6H-cadmium iodide in No. 164
functional: HSE06+D3(BJ)
theoretical min. direct gap: 3.281 eV
lab value: CdI2 (P63mc): smallest direct gap = 3.8 eV (at an unstated temperature, by optical reflectivity, on a single crystal)

BiSbSeTe<sub>2</sub> in No. 12, two-dimensional (2D) nanosheet, 2 ML
functional: hybrid DFT (HSE06)
theoretical min. direct gap: 0.743 eV